Calculated properties

1. orthorhombic Mg$_{2}$NbSb$_{3}$ in Cmcm: DFT-LDA average volume per atom 23.4 Å3/atom
2. Ce2SO3 in Pn-3m: GGA-PBEsol average volume per atom 15.6 Å3/atom
3. orthorhombic IrSSb in Pca2$_{1}$: r²SCAN+D3(BJ) average volume per atom 18.4 Å3/atom; vs measured: volume = 18.23 Å³/atom (diffraction)
4. orthorhombic Nb$_{5}$Tl in Cmmm: HISS+SOC average volume per atom 18.3 Å3/atom
5. monoclinic AsFeP in P2/m: r2SCAN meta-GGA average volume per atom 13.8 Å3/atom
6. monoclinic In$_{2}$Pt$_{2}$Sr in C2/m: GGA-PBEsol average volume per atom 23.4 Å3/atom
7. monoclinic ordered Mg$_{0.4}$Cd$_{0.6}$Te in C2: PET-OMAD-S (machine-learned potential) average volume per atom 33.9 Å3/atom
8. Nb2RhCo2 in P4/mbm: r2SCAN meta-GGA average volume per atom 13.9 Å3/atom
9. tetragonal ordered Zn$_{2}$Si$_{0.5}$Ge$_{0.5}$O$_{4}$ in I$\bar{4}$: rigid-ion Morse (force field) average volume per atom 11.7 Å3/atom
10. tetragonal InNbRh$_{2}$V in I4mm: PET-MAD-S 1.6 (machine-learned potential) average volume per atom 15.8 Å3/atom
11. monoclinic AgO$_{2}$Rb in C2/c: HSE06 hybrid DFT average volume per atom 22.3 Å3/atom
12. tetragonal CdH$_{5}$K$_{3}$ in I4/mcm: PBEsol+D3 average volume per atom 17.5 Å3/atom
13. HfTe4 in P4/mcc: GGA-PBEsol average volume per atom 30.0 Å3/atom
14. orthorhombic Cr$_{2}$Fe in Fmmm: GGA-PBEsol average volume per atom 11.0 Å3/atom
15. trigonal Ga$_{2}$LaSi$_{2}$ in P$\bar{3}$m1: r2SCAN meta-GGA average volume per atom 21.8 Å3/atom
16. hexagonal ordered Sc$_{2}$In$_{0.5}$Ga$_{0.5}$N in P$\bar{6}$m2: SevenNet-l3i5 (machine-learned potential) average volume per atom 16.6 Å3/atom